## UReO6 (R-3)
r2SCAN+rVV10 results
remark: the magnetic order is undecided
net magnetic moment μ: 0.12 μB/atom

## Mn3Pd7 intermetallic (C2/m)
r2SCAN results
incompressibility: 157 GPa

## orthorhombic terbium orthochromite
r2SCAN results
largest altermagnetic splitting between spin-up and spin-down bands: 0.14 eV
average altermagnetic (AM) splitting of opposite-spin bands: 0.017 eV
energy of the lowest non-altermagnetic order relative to the lowest altermagnetic order: 4.8 meV per magnetic atom

## strontium manganese oxide (Sr2Mn2O5) (Pbam)
r2SCAN+U results
incompressibility: 122 GPa

## W6TcSi2 (I4/mmm)
r2SCAN results
net magnetic moment μ: 0.00 μB/atom

## cobalt palladium oxide (CoPdO4) (P2/c)
r2SCAN+U results
V/N: 9.4 Å³/atom

## BaGdYSiTe2 (P3m1)
HSE06 results
calculated direct band gap: 0.34 eV

## Ti2NbV intermetallic (Fm-3m)
r2SCAN results
V/N: 16.9 Å³/atom

## Ba3Hf2O7 (I4/mmm)
r2SCAN results
ΔH_f: -3.52 eV/atom

## lithium iridium oxide (Li4IrO4) (I4/m)
r2SCAN results
modulus of rigidity: 27 GPa
Young's modulus (Y): 72 GPa

## BaMnGa3 intermetallic (Pm-3m), double counting: fixed, bands: pbesol, kelvin: 600
PBEsol+DMFT at 600 K with a fixed double counting results
magnetic-ion share of the DMFT DOS at the gap edge where that share is smaller (0 if gapless or if a wide band sets the gap): 0.00 %

## tantalum(V) oxide (P-3c1)
r2SCAN+rVV10 results
net magnetic moment μ: 0.00 μB/atom

## iron disilicide(011) slab (Pnma), NM calculation
r2SCAN results
WF: 4.89 eV
expt.: FeSi2 (Cmce): work function 4.7 eV (film, ultraviolet photoelectron spectroscopy)

## MnSi2B2O8 (P-3), double counting: following, bands: pbesol, kelvin: 600
PBEsol+DMFT at 600 K, paramagnetic results
calculated energy gap of the paramagnetic state from dynamical mean-field theory: 6.9 eV
maximum persistent local magnetic moment along one axis in the paramagnetic state (DMFT): 4.90 Bohr magnetons
max. local √⟨m_z²⟩ (DMFT): 4.91 Bohr magnetons

## Berthollet's salt (P-4m2)
a fit to the RPA's screening (on r2SCAN's bands) results
screening parameter μ: 1.37 Å⁻¹

## aluminum titanium nitride (AlTi4N3) (P6_3/mmc), (10-10) face
r2SCAN results
WF: 3.48 eV

## ruthenium rhodium indium antimonide (RuRhInSb4) (P2_1/c)
r2SCAN+rVV10 results
ΔH_f: -0.31 eV/atom

## manganese scandium hafnium selenide (MnSc2HfSe6) (R-3)
r2SCAN+rVV10 results
net magnetic moment μ: 0.00 μB/atom

## SrYO(BO3) (Amm2)
r2SCAN results
calculated direct band gap: 4.43 eV

## RuSi3 (P-1)
r2SCAN results
mass density: 4.79 g cm⁻³
E_compound − E_competing phases: 119 meV atom⁻¹
atomization energy per atom: 5.38 eV/atom
total DOS at the Fermi energy: 0.21 per eV per atom

## Mn2O(PO4) (C2/c)
r2SCAN+U results
maximum local magnetic moment: 4.22 Bohr magnetons
saturation magnetic polarisation J_s: 0.00 T
energy advantage of parallel spin alignment over the best alternative arrangement: -32 meV per magnetic atom

## barium titanium gallium nitride (BaTi5GaN2) (Cmcm)
r2SCAN results
mass density: 4.62 g cm⁻³
E_compound − E_competing phases: 88 meV atom⁻¹
atomization energy per atom: 5.26 eV/atom
total DOS at the Fermi energy: 0.61 per eV per atom

## AgCuSF6 (P1)
r2SCAN+rVV10 results
maximum local magnetic moment: 0.73 Bohr magnetons
saturation magnetic polarisation J_s: 0.00 T
energy advantage of parallel spin alignment over the best alternative arrangement: -54 meV per magnetic atom

## iron oxide (FeO3) (C2/m)
r2SCAN+U results
mass density: 4.06 g cm⁻³
E_compound − E_competing phases: 440 meV atom⁻¹

## ScHg2Sn intermetallic (P4/mmm)
r2SCAN+rVV10 results
modulus of rigidity: 30 GPa
Young's modulus (Y): 79 GPa

## TiSeF8 (P-1), NM calculation
r2SCAN+rVV10 results
calculated band gap: 5.18 eV

## zinc indium gallium sulfide (ZnInGaS4) (I-4), (100) face
r2SCAN+rVV10 results
IP: 6.51 eV

## cobalt silicide (Co4Si7) (R-3m), (0001) face, NM calculation
r2SCAN results
WF: 5.21 eV

## niobium vanadium oxide (NbV2O7) (Pa-3)
r2SCAN+DMFT at 600 K, paramagnetic results
effective mass enhancement from dynamical mean-field theory: 1.35
DMFT local moment μ_loc (instantaneous): 1.48 Bohr magnetons
long-time local moment from DMFT: 0.26 Bohr magnetons
calculated paramagnetic-phase band gap from dynamical mean-field theory: 0.0 eV

## Al2SiO5 (C2/m)
r2SCAN results
modulus of rigidity: 118 GPa
Young's modulus (Y): 296 GPa
expt.: Al2SiO5 (sillimanite, Pnma): shear modulus 91.5 GPa (single crystal, 298 K, isotropic aggregate value), Young's modulus 236 GPa (single crystal, isotropic average)

## BaNi9 intermetallic (P-3), (0001) face
r2SCAN results
surface energy per unit area: 0.28 J m⁻²

## Ti2MnIn intermetallic (P4/mmm), double counting: fixed, bands: pbesol, kelvin: 1200
PBEsol+DMFT at 1200 K with a fixed double counting, paramagnetic results
calculated paramagnetic-phase band gap from dynamical mean-field theory: 0.0 eV
effective mass enhancement from dynamical mean-field theory: 1.28
Sommerfeld coefficient γ per formula unit from DMFT: 7.2 mJ/(mol K²)
maximum persistent local magnetic moment along one axis in the paramagnetic state (DMFT): 0.72 Bohr magnetons
max. local √⟨m_z²⟩ (DMFT): 1.98 Bohr magnetons